[PBE+D3(BJ)] TiZrSe4 (P2/m, no. 10): volume = 22.3 Å³/atom; vs measured: volume 23.13 Å³/atom (diffraction)
[PBEsol] Rb2Se3(110) slab (Cmc2_1, no. 36), film thickness 18.7 Å: electron affinity = 3.16 eV
[PET-OMat-S (machine-learned potential)] tetragonal SrTiO3 (I4/mcm), neutral Ti vacancy, 40-atom cell, from the pure elements: formation energy = 14.39 eV
[PBE] NiB(001) slab (Cmcm, no. 63), film thickness 8.9 Å: mean distance to the nearest neighbour = 1.937 Å, distance between the film's outermost nuclei = 7.327 Å, shortest distance between two atoms = 1.779 Å
[PET-OMat-S (machine-learned potential)] CaC2(001) slab (I4/mmm, no. 139), film thickness 15.8 Å: surface energy = 0.65 J/m2
[r2SCAN+rVV10] GeSb2STe3 (R3m, no. 160), isolated sheet, 1L: cleavage energy = 0.32 J/m2
[WC] HfSiC2 (R3m, no. 160), aluminum-for-silicon substitution, substituted fraction x = 1/7: calculated widest gap near the Fermi level = 1.252 eV, calculated gap between filled and empty levels = 0.000 eV
[LDA] Ga4InAs5 (I-4, no. 82) (remark: doubtful: it includes the strain energy of another functional's geometry): formation energy = -0.30 eV/atom
[MACE-MPA-0 (machine-learned potential)] ZrSrO2(11-20) slab (R3m, no. 160), film thickness 5.4 Å: surface energy = 0.46 J/m2
[PW91] MoNbN2(11-20) slab (P-6m2, no. 187), film thickness 8.8 Å (remark: doubtful: it includes the strain energy of another functional's geometry): surface energy = 1.74 J/m2
[PBE] W2MoTa3N6 (P3, no. 143) (remark: doubtful: it includes the strain energy of another functional's geometry): energy of mixing from TaMoN2 and TaWN2 in the P-6 structure = -4.165 meV/atom
[LDA] VHfO4(100) slab (Cmmm, no. 65), film thickness 6.5 Å (remark: doubtful: it includes the strain energy of another functional's geometry): surface energy = 0.90 J/m2
[HSEsol] TiZrSeO5, isolated sheet (remark: doubtful): ionization energy = 7.26 eV
[PBEsol] InGaPSb (P3m1), (11-20) surface, 6.3 Å film: calculated smallest direct gap = 0.634 eV
[PBE] MoTi (Cmmm, no. 65): volume = 15.9 Å³/atom
[PBEsol] Y2Ge2O7 (C2/m, no. 12): mean electronic relative permittivity = 3.526, long-wavelength refractive index (mean over directions) = 1.878; vs measured: Y2Ge2O7 (P41212): refractive index 1.84